When PbB4O7 (Pmn21) is measured, the volume is 8.58 Å³/atom (293 K, diffraction). Calculations on PbB4O7 [Pmn21] with GGA-PBEsol yield a mean atomic volume of 9 Å³ per atom.
Experiment gives F4LiY (I41/a) a volume of 11.93 Å³/atom (diffraction). Calculations on F4LiY [I4_1/a] with optB86b-vdW yield a mean atomic volume of 12 Å³ per atom.
In experiments on F3Ga (R-3c), the volume is 11.77 Å³/atom (293 K, diffraction). Calculations on rhombohedral F3Ga with vdW-DF2 yield a mean atomic volume of 12 Å³ per atom.
Experiment gives Ir2Y (Fd-3m) a volume of 17.75 Å³/atom (diffraction). Calculations on C15 Ir2Y with MS2 yield a mean atomic volume of 18 Å³ per atom.